CsTlPb2F6 (space group R3), -1% biaxial strain in the (0001) plane by PBE0@PBE -> calculated band gap 5.19 eV
Ga$_{3}$P$_{2}$Sb (space group P3m1), on the lattice of Ga3As2Sb by SevenNet-0 (machine-learned potential) -> bulk modulus 27 GPa
WMoSe$_{2}$Te$_{2}$ (space group P3m1) by GW (G0W0 from PBE) -> calculated smallest direct gap 1.530 eV
InS, freestanding sheet, -1.5% uniaxial strain in its plane, at right angles to a shortest lattice vector by DFT-PBEsol -> electron affinity 4.71 eV
PbFBr (space group P4/nmm) by DFT-PBEsol -> lowest optical phonon at the zone centre (negative if imaginary) 41.66 cm⁻¹, mean electronic relative permittivity 5.538, long-wavelength refractive index (mean over directions) 2.353
GaAl$_{2}$ (space group P$\bar{3}$m1), -1.2% biaxial strain in the (0001) plane by PET-OMat-S (machine-learned potential) -> lowest optical phonon at the zone centre (negative if imaginary) 60.01 cm⁻¹
Mn$_{2}$Ir$_{2}$SnSi (space group Pmn2$_{1}$), -1% biaxial strain in the (001) plane by DFT-PBE -> volume 15.7 Å³/atom
GaNbC$_{2}$ (space group P6$_{3}$mc) by DFT-PBE -> volume 13.9 Å³/atom
Sn$_{5}$Pb$_{7}$Si$_{4}$ (space group P3m1) by PET-OMAD-S (machine-learned potential) -> volume 33.2 Å³/atom
AlB$_{2}$ (space group P6/mmm), +1.5% biaxial strain in the (10-10) plane by PET-OMAD-S (machine-learned potential) -> volume 8.7 Å³/atom
ZrAgZnC$_{2}$ (space group I$\bar{4}$m2), at 1.5 GPa by DFT (r2SCAN) -> density of states within about 0.2 eV of the Fermi level 0.404 states/eV per atom
Sc$_{4}$YB$_{2}$N$_{7}$ (space group Cm) by DFT-PBE -> electron effective mass 1.25 m_e
Sc$_{2}$CS (space group R3m) by DFT (LDA) -> hole mass (harmonic mean over directions) 1.039 m_e
Mg$_{4}$CBr$_{4}$ (space group I4/mmm), at 6 GPa by DFT (r2SCAN) (remark: doubtful) -> hole mass (harmonic mean over directions) 0.564 m_e
Li$_{3}$OBr antiperovskite by DFT (r2SCAN) -> volume 12.4 Å³/atom [expt.: volume = 13.35 Å³/atom (diffraction)]
Cu by DFT (LDA) -> bulk modulus 200 GPa [expt.: bulk modulus = 137.8 GPa]
WZrS4 (space group P-6m2), +3% biaxial strain in the (0001) plane by DFT (r2SCAN) (remark: doubtful: the k-mesh, or the interpolation on it, may be too coarse) -> density of states within about 0.2 eV of the Fermi level 0.179 states/eV per atom
Ga$_{3}$AlP$_{4}$ (space group Pmm2), +3.38% shear strain between [100] and [010] by PW91 -> energy relative to the unstrained cell 2.594 meV/atom, shear stress 1.163 GPa
MoReS$_{3}$Te (space group P3m1), -1.5% biaxial strain in the (0001) plane by DFT (r2SCAN) -> density of states within about 0.2 eV of the Fermi level 0.293 states/eV per atom
MnCr2O4 (space group Fd-3m) by DFT-PBE (remark: not the ground state) -> magnetic moment 1.57 μB/atom [expt.: saturation moment per atom = 0.171 μB (spinel, net moment below Curie temperature, conical spiral structure)]
Cd (space group Fm-3m) by DFT-PBEsol (remark: doubtful) -> mean Fermi velocity 14.53 10⁵ m/s, energy relative to the hcp structure 16.74 meV/atom
Cu3Au-type NbIr$_{3}$ by RPBE -> density of states within about 0.2 eV of the Fermi level 0.412 states/eV per atom, mean Fermi velocity 5.880 10⁵ m/s
cubic double perovskite Ba$_{2}$AgO$_{6}$I by DFT-PBE -> volume 15.9 Å³/atom
Ti$_{2}$N$_{2}$O (space group Cmc2$_{1}$) by MACE-MPA-0 (machine-learned potential) -> shear modulus (Hill average) 25.73 GPa, Young's modulus (Hill average) 68.73 GPa, Poisson's ratio (Hill average) 0.336, longitudinal speed of sound in a polycrystal 6.145 km/s, transverse speed of sound in a polycrystal 3.057 km/s, elastic Debye temperature 398.3 K